{"compound": "SrZnPF", "system": "(100) surface slab, about 8 Å thick, with Mg for the outermost Zn", "method": "optB88-vdW", "calculated band gap [eV]": 0.72}
{"compound": "ZrHfTi2O8", "space_group": "C222, #21", "method": "PBE", "Hf–neighbour distance averaged over the 6 closest atoms [Å]": 2.073}
{"compound": "Ti5SiN8", "space_group": "I-4", "system": "Al substituting for Ti (site 1 of 2), 1 in 10", "method": "PBE", "remark": "doubtful: the moment doesn't fit the electron count, so bands are partly filled on this k-mesh", "net magnetic moment of the simulation cell (spin only) [μB]": 0.637, "largest local spin magnetic moment μ_spin [μB]": 0.036}
{"compound": "In4AlAs2P2Sb", "space_group": "C2", "method": "HSE06@PBE", "calculated band gap [eV]": 1.04}
{"compound": "ordered Sn0.5Ge0.5", "space_group": "P63mc, #186", "system": "phosphorus dopant on a germanium site, 12.5% P", "method": "r2SCAN", "lattice parameter a [Å]": 4.330, "unit cell dimension c [Å]": 7.078, "average distance from the dopant site to its 4 nearest neighbors [Å]": 2.649, "volume change per atom [%]": -0.347}
{"compound": "Hf2ZrNbO8", "space_group": "Amm2", "system": "neutral O vacancy (site 5 of 6), 24-atom cell, from the pure elements", "method": "PBEsol", "formation enthalpy [eV]": 5.15}
{"compound": "TaNbC", "space_group": "P3m1, #156", "method": "LAK", "electronic DOS in a window of about ±0.4 eV centered on the Fermi energy [states/eV per atom]": 0.263}
{"compound": "ordered Sn0.5Si0.5O2", "space_group": "Cmmm, #65", "system": "(010) facet, 9.8 Å film", "method": "RPBE", "remark": "doubtful: it includes the strain energy of another functional's geometry", "surface energy [J/m²]": 0.95}
{"compound": "LaYTaNbO8", "space_group": "P2, #3", "method": "PBE", "volume per atom [Å³ per atom]": 13.3}
{"compound": "InB5N6", "space_group": "Cm, #8", "method": "PBEsol", "volume per atom [Å³ per atom]": 7.8}
{"compound": "Cs2SnI6 double perovskite", "system": "(111) facet, 20.0 Å film", "method": "r2SCAN", "conduction band minimum below the vacuum level [eV]": 5.39}
{"compound": "In2GaAl2As5", "space_group": "Cm, #8", "system": "(010) facet, 8.3 Å film", "method": "LDA", "ionisation energy [eV]": 5.23}
{"compound": "cassiterite (SnO2)", "system": "(001) facet, 6.4 Å film", "method": "PET-MAD-S 1.6+D3(BJ) (machine-learned potential)", "surface energy [J/m²]": 2.16}
{"compound": "GeSi5", "space_group": "I-4m2, #119", "system": "neutral germanium vacancy defect, 30-atom cell, Si-rich", "method": "PET-OMat-S (machine-learned potential)", "formation enthalpy [eV]": 3.44}
{"compound": "Sb2Se2Te", "system": "sheet, under -1.6% of biaxial strain in its plane", "method": "LDA", "remark": "doubtful", "ionisation energy [eV]": 5.42}
{"compound": "CSi2", "space_group": "C2/m, #12", "system": "(010) facet, 9.7 Å film", "method": "LDA", "remark": "doubtful: it includes the strain energy of another functional's geometry", "surface energy [J/m²]": 1.54}
{"compound": "ordered Sn0.5Si0.5C", "space_group": "P3m1, #156", "system": "(11-20) facet, 5.0 Å film", "method": "PBE", "surface energy [J/m²]": 1.72}
{"compound": "hexagonal perovskite RbNiCl3", "method": "PBEsol", "largest local spin magnetic moment μ_spin [μB]": 1.432, "experiment": "ordered moment 1.2 μB (for Ni, neutron diffraction)"}
{"compound": "cubic BaSnO3", "method": "HSE06@PBE", "calculated maximum bandgap in the neighbourhood of the Fermi energy [eV]": 2.612, "calculated occupied-unoccupied gap [eV]": 2.612, "experiment": "band gap 2.97 eV (cubic perovskite, single crystal, 300 K, STEM-EELS)"}
{"compound": "vacancy-ordered double perovskite Cs2SnCl6", "method": "PBEsol", "lattice parameter a [Å]": 10.34, "density [g/cm³]": 3.585, "mean nearest-neighbour distance [Å]": 2.719, "minimum interatomic distance [Å]": 2.451, "experiment": "a = 10.381 Å (cubic)"}
{"compound": "4H-SnS2", "space_group": "P63mc, #186", "system": "isolated sheet, 3 layers", "method": "PBE+D3(BJ)", "cleavage energy [J/m²]": 0.33}
{"compound": "Zr2CN", "space_group": "Pmmm", "system": "neutral N interstitial, under +3% of biaxial strain in the (100) plane ({110} on the underlying cubic axes), 32-atom cell", "method": "r2SCAN+SOC", "electronic DOS in a window of about ±0.4 eV centered on the Fermi energy [states/eV per atom]": 0.251}
{"compound": "Ti2HfCN2", "space_group": "Imm2, #44", "method": "r2SCAN", "electronic DOS in a window of about ±0.2 eV centered on the Fermi energy [states/eV per atom]": 0.360}
{"compound": "MgZn2O3", "space_group": "Cm", "method": "LDA", "lattice parameter a [Å]": 16.68, "length of lattice vector b [Å]": 3.222, "unit cell dimension c [Å]": 5.116}
{"compound": "NiAgCu2Al2", "space_group": "P4mm, #99", "method": "SevenNet-0 (machine-learned potential)", "heat of formation [eV atom⁻¹]": -0.29}
{"compound": "spinel CdCr2Se4", "space_group": "Fd-3m, #227", "system": "neutral cadmium vacancy defect, 28-atom cell, from the pure elements", "method": "PBEsol", "formation enthalpy [eV]": 1.60}
{"compound": "LiSi2N3", "space_group": "Cmc21, #36", "system": "neutral silicon vacancy defect, 36-atom cell", "method": "PBEsol", "net magnetic moment of the simulation cell (spin only) [μB]": 4, "largest local spin magnetic moment μ_spin [μB]": 0.899}
{"compound": "SnGeSi2O8", "space_group": "C2, #5", "system": "neutral oxygen vacancy defect (site 2 of 4), 24-atom cell, from the pure elements", "method": "LDA", "formation enthalpy [eV]": 3.65}
{"compound": "Y3Ag2", "system": "(100) surface slab, about 8 Å thick", "method": "PBE", "electronic DOS in a window of about ±0.2 eV centered on the Fermi energy [states/eV per atom]": 1.345}
{"compound": "LaSbOSe2", "space_group": "P4/nmm, #129", "system": "(100) facet, 4.1 Å film", "method": "MACE-MPA-0 (machine-learned potential)", "surface energy [J/m²]": 0.28}
{"compound": "GaAlNP", "space_group": "Cm, #8", "method": "HSE06@PBE", "calculated smallest valence-to-conduction band gap at the same k-point [eV]": 1.019}
{"compound": "ordered MoS0.5Te1.5", "space_group": "P3m1, #156", "system": "neutral tellurium vacancy defect (site 1 of 3), 24-atom cell, from the pure elements", "method": "MACE-MPA-0 (machine-learned potential)", "remark": "doubtful: it includes the strain energy of another functional's geometry", "formation enthalpy [eV]": 2.04}